Simulation summary

[DFT-LDA] Cu1 Ga1 O4 Si1 in I2_12_12_1, neutral F interstitial defect, 28-atom simulation cell, with respect to the elemental phases (remark: doubtful: it includes the strain energy of another functional's geometry): formation energy = -2.6 eV
[DFT (PBEsol)] Ge4 La2 Pd1 Rh1 in Amm2: N(E) within ~0.2 eV of EF = 0.478 states/eV per atom, modulus of rigidity (Hill average) = 43.59 GPa, isotropic Young's modulus in the Voigt–Reuss–Hill (VRH) scheme = 115.0 GPa, Voigt-Reuss-Hill Poisson ratio ν_VRH = 0.319, polycrystalline longitudinal sound velocity = 4.542 km/s, S-wave velocity of the polycrystalline material = 2.343 km/s
[WC] Ag1 In1 Se1 Te1 in Cc, (010) facet, 4.4 Å thin film: E_vac − E_CBM = 3.8 eV
[HISS] Ga1 Rh1 V6 in Pm-3: N(E) within ~0.4 eV of EF = 0.659 states/eV per atom
[DFT (r2SCAN)] Ag2 Cu1 Ni1 O4 in P2/m: a-axis length = 5.085 angstrom, unit cell dimension b = 2.951 angstrom, lattice constant c = 6.377 angstrom
[mBEEF] Au4 Ca1 In2 Mg1 in C2/m: computed Eg = 0.0 eV
[hybrid DFT (HSE06)] O6 Ta2 Zn1 in P4_2/mnm, (001) facet, 18.3 Å thin film: mean nearest-neighbour (NN) spacing = 1.925 angstrom, film thickness t from the outermost nuclear positions = 17.89 angstrom, shortest interatomic distance = 1.853 angstrom
[SevenNet-l3i5 (machine-learned potential)] Ba1 Ni2 Si1 in P6_3/mmc (remark: without LO-TO splitting): ω_max(Γ) = 368 cm-1
[DFT-LDA] Ag1 Au1 Hf1 in P4/nmm, substitutional Ni on the Au site, 1 out of 8: N(E) within ~0.4 eV of EF = 0.422 states/eV per atom
[v2-sregTM] In1 S3 Si1, neutral In vacancy defect in a sheet, 30-atom supercell (remark: doubtful): work function = 5.6 eV
[hybrid DFT (HSE06)] Hf1 N2 Y1 in R-3m, (11-20) facet, 6.5 Å thin film: work function = 3.1 eV
[RS-DDH] O1 Si1 Sr3 in Imma: computed largest Eg near the Fermi energy = 0.548 eV, computed HOMO-LUMO gap = 0.548 eV [measured: O1 Si1 Sr3 (Pnma): optical gap = 0.84 eV (from a Tauc plot for a direct gap, at room temperature, by diffuse reflectance, on a pressed powder)]
[DD-r²SCANH] O3 Ru1 Ti1 in R-3, neutral Ru vacancy defect, 40-atom supercell: computed largest Eg near the Fermi energy = 0.583 eV, computed HOMO-LUMO gap = 0.185 eV, total spin moment ms of the cell = 2 μ_B, highest spin moment of any atom = 0.310 μ_B
[r²SCAN+SOC] TiTaW2 in P-3m1, neutral W vacancy (next to 4 Ta, 3 Ti and 1 W), 36-atom cell, from the pure elements (remark: doubtful: it includes the strain energy of another functional's geometry): formation energy = 2.8 eV
[DFT (PBEsol)] L12 UPb3, substitutional Cd on the Pb site, 1 out of 24 (remark: not the ground state): N(E) within ~0.4 eV of EF = 1.962 states/eV per atom, spin polarisation in the vicinity of the Fermi level = 63.73 %, total spin moment ms of the cell = 20.23 μ_B, highest spin moment of any atom = 2.301 μ_B
[PBEsol+DMFT] Cd1 Pd3 in Pm-3m: largest persistent d-electron local moment in the paramagnet = 0.045 μ_B, maximum equal-time d-shell moment = 0.556 μ_B, quasiparticle mass renormalization = 1.067
[SevenNet-l3i5 (machine-learned potential)] Co1 Ru3 Si4 Zr4 in P-1 (remark: doubtful: it relaxed to a cell whose proportions differ from the given one's by over 8%): bulk modulus K = 179 GPa
[hybrid DFT (HSE06)] Ga7P6As in Cm, Te substituting for P (site 4 of 6), 1 in 12 (remark: doubtful: it includes the strain energy of another functional's geometry): substitution energy = 1.7 eV
[SevenNet-l3i5 (machine-learned potential)] Hf3 In2 Pd1 Pt2 Zn1 in Amm2 (remark: without LO-TO splitting): ω_max(Γ) = 208 cm-1
[PET-OMat-S (machine-learned potential)] Ca1 F6 Tc1 in Fm-3m, neutral Ca vacancy defect, 32-atom simulation cell, with respect to the elemental phases: formation energy = 9.0 eV
[rVV10] WSSe in Pm, sheet, 1 layer: cleavage energy = 0.5 J m⁻²
[r²SCAN+SOC] C2 Si1 Ta1 Ti2 in P-3m1, neutral N interstitial defect, 48-atom simulation cell, with respect to the elemental phases (remark: doubtful: it includes the strain energy of another functional's geometry): formation energy = -1.0 eV
[DFT (PBEsol)] Pb4 Sn1 Te6 Zn1 in P1, neutral Pb vacancy defect (site 3 of 4), 36-atom supercell: average outward displacement of the defect's nearest neighbors = -0.023 angstrom, maximum host-atom displacement = 0.864 angstrom
[SG4] Mo1 Nb10 in C2/m, (001) facet, 12.3 Å thin film (remark: doubtful: it includes the strain energy of another functional's geometry): surface formation energy = 2.7 J m⁻²
[r²SCAN+SOC] wurtzite-stannite Cu2ZnGeS4, substitutional Cd on the Cu site, 1 out of 8 (remark: doubtful: it includes the strain energy of another functional's geometry): substitution energy = 0.8 eV
[DFT (PBEsol)] Nb8 Ta1 in I4/mmm, (100) facet, 9.8 Å thin film: N(E) within ~0.2 eV of EF = 0.953 states/eV per atom
[PET-OMat-S (machine-learned potential)] As2 W1 in Cmc2_1: lowest zone-centre optic mode frequency (negative when imaginary) = 117.7 cm-1
[rVV10] Cl7 Ga2 I1 Y2 in P1 (remark: doubtful): electron effective mass m* = 1.25 m_0
[BEEF-vdW] Al1 As1 In1 Sb1 in Cm, neutral In vacancy defect (next to 4 As), 32-atom simulation cell, with respect to the elemental phases (remark: doubtful: it includes the strain energy of another functional's geometry): formation energy = 2.6 eV
[hybrid DFT (HSE06)] Cd4 Hg1 S4 Se1 in Imm2, (010) facet, 8.3 Å thin film: computed minimum vertical band gap = 1.970 eV
[DFT-LDA] Cd1 Ge2 O6 Sn1 in C2/c, (010) facet, 10.0 Å thin film: E_vac − E_CBM = 4.3 eV
[PET-OMat-S (machine-learned potential)] Al8 Mo3 in C2/m, substitutional Au on the Al site (site 4 of 4), 1 out of 24: substitution energy = 1.1 eV